Computed values

PBE gives Ruddlesden-Popper Sr2HfO4 in I4/mmm (+1.6% biaxial strain in the (100) plane) a volume of 15.9 Å³ per atom.
PBE predicts that Ti2Nb3CrN6 in Cm has a density of 6.987 g/cm³, a mean distance to the nearest neighbour of 2.113 Å, a lattice constant a of 9.682 Å, a lattice constant b of 4.335 Å, a lattice constant c of 6.089 Å and a β of the conventional cell of 108.3 °.
HSE06@PBE predicts that GaAl3AsSb3 in Cm has a theoretical band gap of 1.03 eV.
LDA gives Cd2 O8 Sn3 in C2/m, no. 12 a formation energy of -1.62 eV per atom.
RPBE predicts that germanium monosulfide in R3m, no. 160 (remark: doubtful: it relaxed to a cell whose proportions differ from the given one's by over 8%) has a volume of 22.7 Å³ per atom. When GeS (Pnma) is measured, the volume is 20.48 Å³/atom (diffraction).
PBE predicts that Hg5 S1 Se4 in R3m, no. 160 (-1% [0001] uniaxial strain) has a theoretical band gap of 0.00 eV.
PBE gives Ge3Hf3N8 in C2 a volume of 12.7 Å³ per atom.
PBEsol gives Cd1 Mn1 Te2 in Cm, no. 8 (+1.5% shear, axes [100] and [010]) a mean distance to the nearest neighbour of 2.704 Å, a shortest distance from Cd to its first shell of neighbours of 2.790 Å and a longest distance from Cd to its first shell of neighbours of 2.812 Å.